With r²SCAN+D3(BJ), we obtain for the (1 1 0) surface plane of aluminum antimonide (F$\bar{4}$3m) (6.6 Å film) an ionization potential (IP) of 5.1 eV. As measured, it has an ionisation energy of 5.22 eV (single crystal, (110) face, 2e+17 carriers per cm³, 300 K, p-type, photoemission threshold). With PBE0@PBE, we obtain for the (11$\bar{2}$0) surface plane of ordered Cd$_{0.5}$Zn$_{0.5}$Te (R3m) (6.6 Å film) an ionization potential (IP) of 6.1 eV. Calculations on a (110) slab of barium sulfide (about 11 Å thick, with Pb for the outermost Ba) with PW91 yield an ionization potential (IP) of 5.2 eV. With optB88-vdW, we obtain for an ultrathin sheet of β-gallium(II) sulfide (P6$_{3}$/mmc) (1 layer) an ionization potential (IP) of 6.4 eV. Experimentally, GaS (P63/mmc) has an ionisation energy of 6.5 eV (ultraviolet photoemission in ultrahigh vacuum).